Computed values

| Compound | Space group | Case | Theory | Result | measured |
|---|---|---|---|---|---|
| tetragonal TiZnBa3N4 | P4/nmm, tetragonal | - | DFT-r2SCAN | theoretical density 5.57 g/cc; E_hull (compound itself excluded from the hull) 11 meV/atom; cohesive energy 4.50 eV/atom | - |
| tetragonal MnYO4 | I4_1/amd, tetragonal | - | DFT-PBE | highest magnetic moment on any atom 1.34 μB; μ_0M_s 0.00 T; ferromagnetic stabilization energy relative to the lowest competing magnetic order -16 meV per magnetic atom | - |
| orthorhombic Rh2PrB2 | Fddd, orthorhombic | no spin | DFT-PBE | theoretical density 8.13 g/cc; density of states at the Fermi level 0.43 per eV per atom | - |
| Lu10O11(SeO3)4 | P1 | - | DFT-HSE06 | ΔHf -2.75 eV/atom | - |
| monoclinic strontium iron tungstate (Sr2FeWO6) | P2_1, monoclinic | - | r2SCAN+U | net magnetization 0.00 μB/atom | - |
| tetragonal beryllium fluoride (BeF2) | I-42d, tetragonal | - | DFT-PBE | volume per atom 13.8 A^3/atom | BeF2 (P6222): volume 12.43 Å³/atom (diffraction) |
| hexagonal CuNaSe | P6_3/mmc, hexagonal | - | DFT-r2SCAN | theoretical density 4.60 g/cc; E_hull (compound itself excluded from the hull) 25 meV/atom; cohesive energy 3.23 eV/atom | - |
| monoclinic ThCaCs2O4 | P2/m, monoclinic | - | DFT-HSE06 | calculated smallest direct gap 3.69 eV | - |
| tetragonal Rh2Ba7O11 | I4/mmm, tetragonal | pH: 7 | a Pourbaix diagram (r2SCAN, with tabulated energies of ions and oxides) | Pourbaix decomposition energy at pH 7 and 1.23 V 0.73 eV/atom; fraction of non-O, non-H atoms dissolved or released as gas at pH 7 and 1.23 V 78 %; volume of oxygen-bearing solid decomposition products relative to the original volume at 1.23 V and pH 7 0.2 | - |
| orthorhombic Al2CdMoZr3 | Pmmm, orthorhombic | - | DFT-r2SCAN | ΔHf -0.28 eV/atom | - |
| tetragonal BiAgOS | P4/nmm, tetragonal | - | HSE06+D3 | calculated energy gap 1.40 eV | band gap 1.5 eV (tetragonal ZrSiCuAs type, powder, diffuse reflectance UV-Vis) |
| orthorhombic ordered Ba0.5Sr0.5F2 | Pmn2_1, orthorhombic | - | DFT-r2SCAN | ΔHf -4.17 eV/atom | - |
| monoclinic RuNiNaO4 | Pm, monoclinic | - | r2SCAN+U | theoretical density 4.90 g/cc; E_hull (compound itself excluded from the hull) 56 meV/atom; density of states at the Fermi level 0.10 per eV per atom | - |
| NiFeO(PO4) | C2/c | - | DFT-r2SCAN | net magnetization 0.00 μB/atom | - |
| rhombohedral ScCuS2 | R-3m, rhombohedral | - | r2SCAN+rVV10 | theoretical density 3.34 g/cc; E_hull (compound itself excluded from the hull) 121 meV/atom; cohesive energy 5.01 eV/atom | - |
| CaY2Se4 | Fd-3m | - | DFT-HSE06 | calculated energy gap 3.05 eV | - |